La4N2O3 in C2/m; SevenNet-l3i5 (machine-learned potential); cell volume per atom: 19.2 Å³ per atom
ZrHf3O8 in P-4m2; GGA-PBEsol; cell volume per atom: 10.9 Å³ per atom
Al6Zn6ScY2 in Fmmm, uniaxial [001] strain of -1.2%; r2SCAN+rVV10; cell volume per atom: 17.5 Å³ per atom
h-RuZrP, under biaxial strain of +1% in the (11-20) plane; r²SCAN; cell volume per atom: 15.4 Å³ per atom
Fe2CaC2 in I4/mmm, under 2 GPa; r2SCAN-L; cell volume per atom: 11.6 Å³ per atom
Cu4AgCo3 in Pmm2; SevenNet-l3i5 (machine-learned potential); cell volume per atom: 12.3 Å³ per atom
Cu3Au2Ca2 in C2/m, uniaxial [001] strain of -2.4%; GGA-PBEsol; cell volume per atom: 18.3 Å³ per atom
α-WB in I4_1/amd, uniaxial [100] strain of +4.5%; GGA-PBEsol; cell volume per atom: 10.5 Å³ per atom [lab value: unstrained WB (I41/amd): volume 10.27 Å³/atom (diffraction)]
AuS in Fm-3m; r2SCAN+D3(BJ); cell volume per atom: 17.6 Å³ per atom
Zn3Cd2MgS6 in P3m1, P3m1 configuration, 21% heteroatomic pairs; GGA-PBEsol; cell volume per atom: 21.6 Å³ per atom
Pt2B in Pnnm, under 4 GPa; r²SCAN; cell volume per atom: 12.9 Å³ per atom
Ga4Li4Se7Te in P3m1; rev-vdW-DF2; cell volume per atom: 22.7 Å³ per atom
MnCr3Te4 in P-42m; DFT-LDA; cell volume per atom: 23.3 Å³ per atom
Al2NP in R3m; SCAN; cell volume per atom: 14.9 Å³ per atom
Rh12ZrHfSc2 in I4/mmm; PET-OMat-S (machine-learned potential); cell volume per atom: 15.2 Å³ per atom
Sc4As3S in Cmmm; r2SCAN+D3(BJ); cell volume per atom: 19.5 Å³ per atom